DFT (PBEsol) predicts that orthorhombic Cu₄CdHgSn₂Te₈ (space group Amm2) (under 4 GPa pressure) has a mean atomic volume of 28 Å3/atom.

DFT (r2SCAN) gives monoclinic Zn₄SeTe₂S (space group Cm) a calculated minimum vertical band gap of 1.393 eV.

PBEsol+D3 predicts that stannite copper zinc germanium sulfide (space group I-42m) (remark: doubtful: it includes the strain energy of another functional's geometry) has a relative energy vs. I-4 ordering of 5.697 meV atom⁻¹.

PET-OMAD-S+D3(BJ) (machine-learned potential) gives orthorhombic AuS₂Cl (space group C222₁) ([100] axis strained uniaxially by +1%) (remark: doubtful: it relaxed to a cell whose proportions differ from the given one's by over 8%) a mean atomic volume of 22 Å3/atom.

DFT (r2SCAN) gives orthorhombic YPd₂Zn (space group Pmma) a mean atomic volume of 19 Å3/atom.

v2-sregTM gives orthorhombic PbSnS₂ (space group Amm2) a directional harmonic mean hole mass ⟨1/mh*⟩⁻¹ of 0.226 mₑ.

DFT (PBEsol) gives YLuN2 (space group P-3m1) (at 8 GPa) (remark: doubtful) an extinction coefficient κ (λ = 589 nm) of 1.132.

DFT (r2SCAN) gives a sheet of CrOCl (+1% uniaxial strain in its plane, at right angles to a shortest lattice vector) a lateral strain ε_lat (in-plane) of -0.162 %.

r2SCAN+D3(BJ) predicts that GaAlTe2 (space group P-6m2) has a stiffness matrix element C13 of 8.06 GPa, a stiffness matrix element C33 of 26.43 GPa, a stiffness matrix element C44 of 8.09 GPa and a ν_VRH of 0.239.

Experimentally, unstrained VO2 (P21/c) has a volume of 9.79 Å³/atom (diffraction). DFT (PBEsol) gives orthorhombic VO₂ (vanadium dioxide) (space group Cmcm) (biaxially strained by +0.75% in the (001) plane) a mean atomic volume of 12 Å3/atom.

AM05 gives tetragonal UNi₂Si₂ (space group P4/nmm) (remark: not the ground state) an electronic density of states near the Fermi level (within about 0.2 eV) of 1.851 states/eV per atom, a spin polarization near the Fermi level of 72.07 % and a maximum atom-resolved spin moment of 1.399 μ_B.

HSE06+D3 gives monoclinic N (nitrogen) (space group P2₁) (under 3 GPa pressure) a mean atomic volume of 16 Å3/atom.

DFT (PBEsol) predicts that trigonal Ti₂TaV₃C₄ (space group P-3m1) has a calculated energy band gap of 0.0 eV.

DFT (PBEsol) gives orthorhombic HfZr₃Mo₂Si₄ (space group Amm2) (biaxially strained by -2% in the (001) plane) a strain energy Es of 14.85 meV atom⁻¹ and an average in-plane stress (σxx + σyy)/2 (tensile > 0) of -7.391 GPa.

Measurements on unstrained Sc6RuTe2 (P-62m) find a = 7.719 Å (polycrystal, 295 K, powder X-ray diffraction). DFT (r2SCAN) predicts that hexagonal Sc₆RuTe₂ (space group P-62m) ([1-100] axis strained uniaxially by -1.5%) has a lattice constant a of 7.687 Å, a c of 3.852 Å, a calculated density of 5.195 g cm⁻³, a mean nearest-neighbor separation of 2.821 Å, a minimum distance from Sc to its nearest neighbors of 2.576 Å and a first-shell Sc bond distance (max.) of 3.488 Å.

DFT (r2SCAN) predicts that vacancy-ordered double perovskite rubidium hexachloroplatinate ((001) biaxial strain, ε∥ = +1%, ε⊥ = 0) has a static dielectric constant κ of 6.